When monoclinic BaIr2Cu [Cm] is calculated with r2SCAN meta-GGA, the atomic volume is 22.7 Å³ per atom.

We ran PET-OMat-S (machine-learned potential) on Nb2IrPt5 [I4/mmm] and found that its atomic volume is 15.9 Å³ per atom.

When rhombohedral Ga2S3 (digallium trisulfide) [R-3] is calculated with MS-B86bl, the atomic volume is 19.2 Å³ per atom. In experiments on Ga2S3 (Cc), the volume is 21.34 Å³/atom (294 K, diffraction).

When tetragonal W2B (tungsten hemiboride) [I4/mcm] (under uniaxial strain of +4.5% in the [100] direction) is calculated with PET-OMAD-S (machine-learned potential), the atomic volume is 12.4 Å³ per atom. Experiment gives unstrained W2B (I4/mcm) a volume of 12.26 Å³/atom (diffraction).

We ran r2SCAN+D3(BJ) on rhombohedral Zr2V2W3 [R-3m] and found that its atomic volume is 16.4 Å³ per atom.

We ran r2SCAN meta-GGA on SrCu2Te2 [I4/mmm] and found that its atomic volume is 24.4 Å³ per atom.

We ran r2SCAN meta-GGA on rhombohedral LiAlSe2 (lithium aluminum diselenide) [R-3m] and found that its atomic volume is 18.7 Å³ per atom.

We ran DFT (PBEsol) on monoclinic NbW4Mo [C2/m] (6 GPa) and found that its atomic volume is 15.6 Å³ per atom.

We ran HSE06 hybrid DFT on tetragonal MgSc2Pd3 [P4/mmm] and found that its atomic volume is 17.4 Å³ per atom.

When Sc5Co4Ni [P4/mmm] (+1.6% uniaxial strain along [100]) is calculated with HSE06 hybrid DFT (remark: doubtful: the cells may be in different spin or electronic states, so their differences needn't come from the stated change), the atomic volume is 16.6 Å³ per atom.

We ran HSE06 hybrid DFT on tetragonal ordered ZnSn0.5Ge0.5Bi2 [I-4] and found that its atomic volume is 33.3 Å³ per atom.

We ran DFT (PBEsol) on cubic NbTi2 [Fd-3m] and found that its atomic volume is 16.9 Å³ per atom.